AlC$_{3}$Ta$_{4}$ MAX phase, lead on the aluminum site, x_Pb = 25% by DFT-r2SCAN => lattice constant a 3.139 Å, length of lattice vector c 24.35 Å, mean dopant–neighbour distance over the 12 closest atoms 3.120 Å, ΔV$_{atom}$/V$_{atom}$ 1.657 %
Cu$_{2}$GeS$_{3}$ (Imm2, #44), selenium on the sulfur site (next to 3 Cu and 1 Ge), site fraction 1/15 by DFT-r2SCAN => lattice constant a 3.763 Å, lattice constant b 11.15 Å, length of lattice vector c 5.294 Å, mean dopant–neighbour distance over the 4 closest atoms 2.383 Å, ΔV$_{atom}$/V$_{atom}$ 1.129 %
2H-Se$_{2}$V by r2SCAN+D3(BJ) => lattice constant a 3.331 Å, length of lattice vector c 12.67 Å
MoSnTe$_{4}$ (P$\bar{6}$m2, #187) by r2SCAN+rVV10 => lattice constant a 3.640 Å, length of lattice vector c 14.91 Å
NiPt$_{2}$W (I4/mmm, #139) by DFT-r2SCAN => lattice constant a 3.806 Å, length of lattice vector c 7.761 Å, ρ$_{calc}$ 18.69 g/cc, mean nearest-neighbour (NN) spacing 2.691 Å, shortest interatomic distance 2.691 Å
Na3MoO3F3 (R3) by DFT-r2SCAN => lattice constant a 5.591 Å, length of lattice vector c 14.54 Å [measured: a = 5.631, c = 14.546 Å (diffraction)]
ordered GaTe$_{0.375}$Se$_{0.625}$ (Pm, #6) by r2SCAN+D3(BJ) => lattice constant a 6.720 Å, lattice constant b 3.884 Å, length of lattice vector c 16.41 Å
Hf$_{3}$N$_{8}$Y$_{5}$ (R$\bar{3}$m, #166) by DFT-r2SCAN => lattice constant a 6.668 Å, length of lattice vector c 16.48 Å
OPb$_{2}$Ti$_{6}$ (P$\bar{3}$m1, #164) by DFT-r2SCAN => lattice constant a 5.977 Å, length of lattice vector c 4.809 Å
gamma-O$_{5}$Ti$_{3}$, lithium on the titanium site (site 2 of 2), site fraction 1/12 by DFT-r2SCAN => lattice constant a 10.07 Å, lattice constant b 5.034 Å, length of lattice vector c 7.104 Å, mean dopant–neighbour distance over the 6 closest atoms 2.125 Å, ΔV$_{atom}$/V$_{atom}$ -0.898 %
Co$_{4}$NbRh (F$\bar{4}$3m, #216) by DFT-r2SCAN => lattice constant a 6.673 Å
N$_{8}$NbO$_{4}$Si$_{7}$ (P1, #1), middle dopant–dopant configuration by DFT-HSE06 => lattice constant a 7.440 Å, lattice constant b 7.427 Å, length of lattice vector c 9.154 Å, shortest Nb–Nb distance 4.299 Å